Calculated properties

| formula | symmetry | case | measured | functional | remark | result |
|---|---|---|---|---|---|---|
| orthorhombic In2AlP2As | Imm2, no. 44 | (0 1 0) facet, 12.4 Å thick film | - | HSE06 | - | calculated smallest direct gap 1.958 eV |
| BiSbSe2Te | R3m | sheet, 2 layers | bulk BiSbSe2Te (tetradymite solid solution, R-3m): band gap = 0.3 eV (77 K, scanning tunneling spectroscopy) | PBE+D3(BJ) | - | calculated smallest direct gap 0.582 eV |
| TiSnSe4 | C2/m | - | - | PBE+D3(BJ) | - | mean spacing of the layers 5.800 Å |
| TiPt2S2Se4 | - | sheet | - | r2SCAN | - | hole mass (harmonic mean over directions) 0.342 m_e |
| trigonal Zr4S2Se3Te3 | P3m1, no. 156 | substitutional I impurity at the Te site (site 3 of 3), substituted fraction x = 1/9 | - | r2SCAN | - | calculated gap between filled and empty levels 0.000 eV |
| Bi2Te2S | R3m | sheet, 3 layers | - | LDA | doubtful | ionization energy 4.40 eV |
| rhombohedral GeBiSbTe4 | R3m, no. 160 | - | GeBiSbTe4 (trigonal, R-3m): band gap = 0.2 eV | rVV10 | - | calculated smallest direct gap 0.372 eV |
| PdSeS | Pca21 | (100) surface, 11.5 Å film | - | HSE06 | - | ionization energy 5.16 eV |
| trigonal La2I3Br3 | P3, no. 143 | - | - | HSE06 | - | calculated widest gap near the Fermi level 3.664 eV; calculated gap between filled and empty levels 3.664 eV |
| rhombohedral MgCu3 | R-3m, no. 166 | - | - | PBEsol | - | energy of formation 0.13 eV/atom |
| monoclinic HfSSe | P2/m, no. 10 | - | - | PBEsol | doubtful: it includes the strain energy of another functional's geometry | energy of formation -1.46 eV/atom |
| rhombohedral PtNi3Si4 | R3, no. 146 | neutral Si-on-Pt antisite defect, 32-atom simulation cell, with respect to the elemental phases | - | PBEsol | - | defect formation energy 2.67 eV |
| orthorhombic SnGe | Imm2, no. 44 | (0 1 0) facet, H-capped slab of thickness 7.2 Å | - | PBE | - | electron affinity 4.46 eV |
| rhombohedral GaAlSbBi | R3m, no. 160 | (11-20) facet, 6.7 Å thick film | - | HSE06+D3(BJ) | - | electron affinity 4.49 eV |
| α-cadmium(II) sulfate | - | (1 0 0) facet, 6.5 Å thick film | - | r2SCAN | - | electron affinity 4.28 eV |
| monoclinic AgCu2Sn2 | C2/m, no. 12 | - | - | PBEsol | - | energy of formation 0.06 eV/atom |
| Nb2CS2 | R-3m | sheet, 2 layers | - | r²SCAN+D3(BJ) | - | mean distance to the nearest neighbour 2.335 Å; height between the outermost atoms 14.16 Å; mean spacing of the layers 8.544 Å |
| Cd2Zn2S3Se | Pmm2 | - | - | HSE06@PBE | - | calculated widest gap near the Fermi level 2.243 eV; calculated gap between filled and empty levels 2.243 eV |
| rock-salt ZrN | Fm-3m | (001) surface, 11.4 Å film | - | PBE+rVV10L | - | density of states within about 0.2 eV of the Fermi level 0.350 states/eV per atom |
| zirconium disulphide (ZrS2) | - | neutral vacant S site in a sheet, -0.75% in-plane biaxial strain, 36-atom supercell | - | PBEsol | - | work function 5.20 eV |
| rhombohedral Co4GeSi3 | R3, no. 146 | - | - | PBE | - | lattice constant a 6.323 Å; lattice constant c 7.803 Å |
| Sr2ZrRuO6 | C2/m | - | - | PBE | - | energy of formation -2.48 eV/atom |
| rhombohedral yttrium monoaluminate (YAlO3) | R-3c, no. 167 | - | - | PBEsol | - | calculated smallest direct gap 5.080 eV |
| orthorhombic GeSi3 | Pmc21, no. 26 | (0 1 0) facet, H-capped slab of thickness 20.1 Å | - | PBEsol | - | calculated band gap 0.45 eV |